With PBE+U, we obtain for CaMn2TeCl4 (P-3m1) a net magnetic moment of 0.00 μB/atom. Calculations on LiCaMn6O8 (Fm-3m) with r2SCAN yield a net magnetic moment of 0.60 μB/atom. With r2SCAN+rVV10, we obtain for Al2Se3 (Cc) a volume of 24.8 Å³/atom. In experiments on Al2Se3 (Cc), the volume is 24.63 Å³/atom (diffraction). Calculations on GdBeSi (P63/mmc) with r2SCAN yield a density of 5.99 g/cm³, a cohesive energy of 4.83 eV/atom and a states at Fermi level of 0.41 per eV per atom. Calculations on CeRu3Si2 (P6/mmm) with r2SCAN yield a density of 8.50 g/cm³, an energy above competing phases of 94 meV/atom, a cohesive energy of 6.06 eV/atom and a states at Fermi level of 0.73 per eV per atom. Calculations on Ba2HgAs2 (Cmce) with r2SCAN+rVV10 yield a density of 5.66 g/cm³, an energy above competing phases of 67 meV/atom and a cohesive energy of 3.29 eV/atom. Calculations on MoFeP2 (No. 194) (no spin) with r2SCAN yield a shear modulus of 119 GPa and a Young's modulus of 303 GPa. With r2SCAN, we obtain for NbW9 (No. 123) a density of 18.04 g/cm³, an energy above competing phases of 6 meV/atom, a cohesive energy of 7.83 eV/atom and a states at Fermi level of 0.40 per eV per atom. Calculations on V4SnC3 (No. 194) with PBE yield a density of 6.66 g/cm³, an energy above competing phases of 87 meV/atom, a cohesive energy of 6.43 eV/atom and a states at Fermi level of 0.60 per eV per atom. Calculations on RbCdAs (No. 187) with HSE06 yield a calculated least direct gap of 0.42 eV. Calculations on L10 CrPd with r2SCAN yield a volume of 14.6 Å³/atom. Calculations on Ca3NiO4 (Pm-3m) with PBE yield a formation energy of -2.28 eV/atom. With PBE0, we obtain for CdZrF6 (No. 225) a calculated band gap of 8.96 eV. Calculations on Ca3Er4Rh2Po2 (No. 44) (element: F) with r2SCAN yield a size of the change of volume for each F atom added of 3.3 Å³. Calculations on γ-TiCu with PBE yield a bulk modulus of 132 GPa. Calculations on Cs2BaSrSb2 (No. 129) with r2SCAN+rVV10 yield a net magnetic moment of 0.00 μB/atom. Calculations on VO(OH) (No. 7) with r2SCAN+U yield a volume of 8.3 Å³/atom. Calculations on ErRuSn (Pnma) with PBE (remark: 4f moments left out) yield a net magnetic moment of 0.00 μB/atom. With r2SCAN, we obtain for Zr5Al3O (No. 193) a formation energy of -1.01 eV/atom. With r2SCAN+U+rVV10, we obtain for NaMnO2 (No. 63) a formation energy of -2.03 eV/atom. Calculations on LuY2P3 (No. 164) with r2SCAN yield a net magnetic moment of 0.00 μB/atom. With PBE, we obtain for BaMgTiO4 (Cc) a formation energy of -2.95 eV/atom. With r2SCAN, we obtain for FeMoN2 (No. 194) a spin polarisation of a current along its best direction of 0.0 %, a largest altermagnetic splitting of 0.28 eV, a mean altermagnetic splitting of 0.030 eV and a lead of the best altermagnetic order over the best other of 9.9 meV per magnetic atom. With r2SCAN, we obtain for Al3BC (No. 62) a density of 2.86 g/cm³ and a cohesive energy of 5.11 eV/atom. Calculations on Lu2Cu2Se3S (P21) with r2SCAN yield a volume of 19.7 Å³/atom. With r2SCAN, we obtain for rock-salt PaC a volume of 16.4 Å³/atom. With PBE, we obtain for orthorhombic perovskite PrTiO3 a formation energy of -3.11 eV/atom. With r2SCAN+rVV10, we obtain for Tl3SbSe3 (No. 198) a density of 7.65 g/cm³, an energy above competing phases of -12 meV/atom and a cohesive energy of 2.99 eV/atom. Calculations on Zr2Ir6B (Fm-3m) with PBEsol yield a volume of 14.4 Å³/atom. Calculations on Ba2ZnSb2 (No. 72) with r2SCAN+rVV10 yield a Debye mean of the sound speeds of 2.10 km/s, a highest sound speed in any direction of 3.78 km/s, a lowest sound speed in any direction of 1.49 km/s, an acoustic impedance of a polycrystal of 18.5 MRayl and a least lattice thermal conductivity at 300 K by Cahill's model of 0.36 W/(m K). With r2SCAN, we obtain for 4H-SrMnO3 (No. 194) a largest atomic moment of 2.38 μB, a magnetisation of 0.00 T and a lead of parallel spins over the best other order of -105 meV per magnetic atom. Experiment gives SrMnO3 (cubic perovskite, Pm-3m) an ordered moment of 2.6 μB (for Mn). Calculations on Tl2AgSbSe4 (I-42m) with r2SCAN yield a density of 6.90 g/cm³, an energy above competing phases of 19 meV/atom and a cohesive energy of 2.77 eV/atom.